LDA predicts that CuCo3Se4S4 in C2/m, monoclinic (under +1.5% shear between [010] and [100]) has a calculated band gap of 0.00 eV.
PET-OMAD-S (machine-learned potential) gives AgInS2 in Pmn21 a volume of 24.2 Å³ per atom. In experiments on AgInS2 (R-3m), the volume is 19.76 Å³/atom (diffraction).
PET-OMat-S (machine-learned potential) gives Mg in Im-3m a volume of 22.6 Å³ per atom. Experimentally, Mg (P63/mmc) has a volume of 23.79 Å³/atom (diffraction).
SevenNet-0 (machine-learned potential) predicts that CuZn5SiO8 in Immm, orthorhombic has a bulk modulus of 148 GPa.
rigid-ion Morse (force field) gives K2NiF4-type calcium orthogermanate (+1% uniaxial strain parallel to [110]) a volume of 11.8 Å³ per atom. As measured, unstrained Ca2GeO4 (Pnma) has a volume of 14.46 Å³/atom (295 K, diffraction).
optB86b-vdW+U+SOC predicts that bismuth ruthenium iron oxide (Bi2RuFeO6) in P4/mmm, tetragonal has a net moment of 0.61 μB per atom.
HSE06 predicts that the W-Mn-Pt-Ni compound W2MnPtNi2 in P4mm, tetragonal ((100)-plane biaxial strain: -0.8%) has a density of states within about 0.4 eV of the Fermi level of 0.514 states/eV per atom and a largest spin moment on one atom of 3.925 μB.
MS1 predicts that tungsten niobium aluminum nitride (W3NbAl2N2) in P3m1, trigonal has a density of states within about 0.2 eV of the Fermi level of 0.654 states/eV per atom.
HLE17 gives Mg2HgZnS4 in R3m a calculated smallest direct gap of 2.046 eV.
rev-vdW-DF2 gives zirconium molybdenum sulfide (ZrMo2S8) in P-3m1, trigonal a mean electron mass of 0.78 electron masses.
PBEsol gives WAs in I41md a lowest optical phonon at the zone centre (negative if imaginary) of 101.2 cm⁻¹.
HSE06 gives zirconium nickel copper silicide (ZrNiCuSi2) in I-4m2, tetragonal an elastic constant C33 of 285.2 GPa, an elastic constant C44 of 111.8 GPa, a Poisson's ratio (Hill average) of 0.264, a longitudinal speed of sound in a polycrystal of 6.772 km/s, a transverse speed of sound in a polycrystal of 3.836 km/s and an elastic Debye temperature of 528.7 K.
PET-OMat-S (machine-learned potential) gives Mg3CdHf4Co6 in Pm (remark: without LO-TO splitting) a top optical phonon of 317 cm⁻¹.
SevenNet-l3i5 (machine-learned potential) predicts that ZnHgSeTe in Pmn2_1, orthorhombic has an energy of formation of -0.37 eV per atom.
PET-OMat-S (machine-learned potential) gives Al7AsSb6 in I-4m2, tetragonal an energy of formation of -0.18 eV per atom.
r2SCAN predicts that Sc2AgGa2 in P4/mbm has a lattice constant a of 6.766 Å, a lattice constant c of 4.118 Å, a density of 5.940 g/cm³ and a mean distance to the nearest neighbour of 2.669 Å.